r2SCAN+rVV10 run on lithium nitrate (LiNO₃) (space group R-3c, no. 167) finished: frequency of the lowest-lying optical mode = 147 cm^-1, highest Γ-point phonon frequency including LO–TO splitting = 1503 cm^-1, total hyperbolic bandwidth = 245 cm^-1, frequency of the softest polar mode = 173 cm^-1
r2SCAN+rVV10 run on ZrTi₂S₆ (space group C2/m, no. 12), non-spin-polarized finished: enthalpy of formation = -1.6 eV per atom
r2SCAN+rVV10 run on PbBrCl (space group Pnma) finished: mass per unit volume = 6.13 g cm⁻³, energy relative to the most stable decomposition products = 37 meV atom⁻¹, E_coh = 3.21 eV per atom
r2SCAN+D4 run on iodine monochloride (ICl) (space group Aem2, no. 39) finished: enthalpy of formation = -0.2 eV per atom [expt.: ICl (monoclinic, P21/c): formation enthalpy -35 kJ/mol, or -0.181 eV/atom]
DFT-r2SCAN run on ZnSc₂S₄ thiospinel finished: calculated bandgap = 0.9 eV [expt.: band gap 2.1 eV (spinel)]
r2SCAN, of the electrons alone, at long wavelengths run on barium molybdate (BaMoO₄) (space group I4₁/amd, no. 141) finished: refractive index = 1.729, birefringence Δn = 0.115
the Wannier-Mott model (on r2SCAN's masses and permittivity) run on Cu₆WSiSe₈ (space group F-43m, no. 216) finished: exciton radius in the hydrogenic Wannier-Mott model = 28.1 Å, Wannier–Mott exciton Rydberg energy Ry* = 0.033 eV
r2SCAN+rVV10 run on Cs₂Pt₂Bi₂I (space group I4/mmm, no. 139) finished: volume per atom = 36 Å^3/atom
r2SCAN+D4 run on TeI₂Br (space group P-42₁m, no. 113) finished: volume per atom = 43 Å^3/atom
DFT-r2SCAN run on magnesium pyrovanadate (Mg₂V₂O₇) (space group C2/m, no. 12) finished: static k value = 41 [expt.: Mg2V2O7 (P-1): static permittivity 10.5 (polycrystal, microwave dielectric measurement)]
DFT (LDA) run on Nb₂CoGa₈ (space group P4/mmm, no. 123) finished: mass per unit volume = 8.19 g cm⁻³, DOS at the Fermi level = 0.56 per eV per atom
r2SCAN+U run on NaAgCo₂O₄ (space group P-6m2, no. 187) finished: net spin moment = 0.0 Bohr magnetons per atom
r2SCAN+U run on Rb₂LiCoF₆ (space group P-3m1, no. 164) finished: enthalpy of formation = -2.8 eV per atom
DFT-r2SCAN run on NaSc₄P₄ (space group I4/mmm, no. 139) finished: mass per unit volume = 2.84 g cm⁻³, E_coh = 4.84 eV per atom, DOS at the Fermi level = 0.334 per eV per atom
DFT-r2SCAN run on RePCl (space group P2₁/c, no. 14) finished: enthalpy of formation = -0.5 eV per atom
r2SCAN+rVV10 run on PtSeS (space group F-43m, no. 216) finished: mass per unit volume = 7.76 g cm⁻³, energy relative to the most stable decomposition products = 15 meV atom⁻¹, E_coh = 4.40 eV per atom